First-principles data

Bi2GaAu3 (I4/mmm) was studied in HSE12s, where its theoretical band gap equals 0.0 eV. Ni5Cr (Cmmm) was studied in HSEsol (remark: doubtful: the cell isn't fully relaxed), where its density of states within about 0.2 eV of the Fermi level equals 0.359 states/eV per atom, its spin polarisation near the Fermi level equals -9.31 % and its largest spin moment on one atom equals 3.223 μB. IrNaF6 (R-3) was studied in DFT-PBEsol (remark: doubtful: it relaxed to a cell whose proportions differ from the given one's by over 8%), where its bulk modulus equals 5 GPa. PbIrNb (F-43m) was studied in DFT (r2SCAN), where its lowest optical phonon at the zone centre (negative if imaginary) equals 157.0 cm⁻¹, its mean lattice thermal conductivity at 300 K equals 12.10 W/(m K) and its mean lattice thermal conductivity at 300 K with a single isotope of each element equals 12.14 W/(m K). Within DFT-PBEsol, NbLi3O4 (I4/mmm) (+1.5% (110) biaxial strain, out-of-plane dimension fixed) (remark: without LO-TO splitting) is found to have a highest zone-center phonon of 680 cm⁻¹. Within DD-RSH-CAM+SOC, LaKS2 (R-3m) (uniaxial [1-100] strain of +3%) is found to have a theoretical band gap of 4.2 eV. In experiments on LaKS2 (R-3m), the band gap is 3.82 eV (doped, band edge in photoluminescence excitation). Within hybrid DFT (HSE06), CaF2 (Fm-3m) (-2.25% uniaxial strain along [111], other dimensions held) is found to have a theoretical smallest direct gap of 9.812 eV. Experimentally, unstrained CaF2 (fluorite, Fm-3m) has a smallest direct gap of 11.7 eV (single crystal, Γ15-Γ1 interband transition, above exciton peak, reflection spectra). Within DFT-PBEsol, Ga5P2AsSb2 (R3m) is found to have an elastic constant C44 of 34.06 GPa, a Poisson's ratio (Hill average) of 0.260, a Vickers hardness (empirical estimate) of 5.528 GPa, a longitudinal speed of sound in a polycrystal of 4.721 km/s, a transverse speed of sound in a polycrystal of 2.688 km/s and an elastic Debye temperature of 308.8 K. WHfSe2Te2 (P-6m2) was studied in rVV10, where its volume equals 26 Å³ per atom. Within hybrid DFT (HSE06), Fr2PIBr4 (I4mm) is found to have a theoretical band gap of 3.1 eV. Within PET-MAD-S 1.6 (machine-learned potential), AlGaPN (Pmm2) is found to have an elastic Debye temperature of 571.8 K. KFrBr2 (R-3m) (in the FrKI2 lattice) was studied in hybrid DFT (HSE06), where its lowest optical phonon at the zone centre (negative if imaginary) equals 27.46 cm⁻¹. Within PBEsol+SOC, AlMn2Fe2 (R-3m) is found to have a density of states within about 0.2 eV of the Fermi level of 1.057 states/eV per atom, a largest spin moment on one atom of 2.889 μB and a largest orbital moment on one atom, in size of 0.044 μB. CdCN2 (R-3m) (+1.5% shear strain between [0001] and [11-20]) was studied in DFT-PBEsol (remark: without LO-TO splitting), where its highest zone-center phonon equals 2052 cm⁻¹. Within MACE-MPA-0 (machine-learned potential), KCaBiI6 (P312) (+1.6% biaxial strain in the (0001) plane, other dimensions held) is found to have an energy relative to the unstrained cell of 1.970 meV/atom and a mean in-plane stress, positive in tension of 0.387 GPa. ordered ZnTe0.75Se0.25 (Cm) was studied in DFT-PBEsol, where its mean distance from Se to its 4 nearest neighbours equals 2.492 Å and its mean distance from Te to its 4 nearest neighbours equals 2.638 Å. Within PET-OMat-S (machine-learned potential), SnHgCu2STe3 (Cm) (at 1.5 gigapascals) is found to have a volume of 28 Å³ per atom. GaAlP2 (P-4m2) (+1% biaxial strain in the (001) plane, other dimensions held) was studied in DFT (r2SCAN), where its mean distance to the nearest neighbour equals 2.380 Å, its shortest distance from Ga to its first shell of neighbours equals 2.383 Å and its longest distance from Ga to its first shell of neighbours equals 2.383 Å. Within GW (G₀W₀@r2SCAN), Ga2SeTe2 (Cc) (biaxial ε_∥ = -0.5%, (010) plane) is found to have a theoretical smallest direct gap of 2.196 eV. Measurements on unstrained Ga2SeTe2 (defect zincblende with ordered vacancy planes, F-43m) find a band gap of 1.22 eV (optical transmission and reflectance). Ga2Al3Sb2As3 (Cm) (biaxial ε_∥ = -1%, (001) plane) was studied in DFT (r2SCAN), where its energy relative to the unstrained cell equals 2.002 meV/atom and its mean in-plane stress, positive in tension equals -1.287 GPa. Within DFT-PBEsol, SrYAl4 (F-43m) (+0.5% biaxial strain in the (110) plane) is found to have a theoretical band gap of 0.0 eV. Within DFT-PBEsol, AgNiCaSi2 (I-4m2) is found to have a volume of 17 Å³ per atom. Within DFT-PBEsol, Pb2ScNbO6 (P4/mmm) is found to have a formation energy of -2.4 eV per atom. Within RPA@r2SCAN, NbTiZrN3 (P3m1) is found to have a formation energy of -1.5 eV per atom.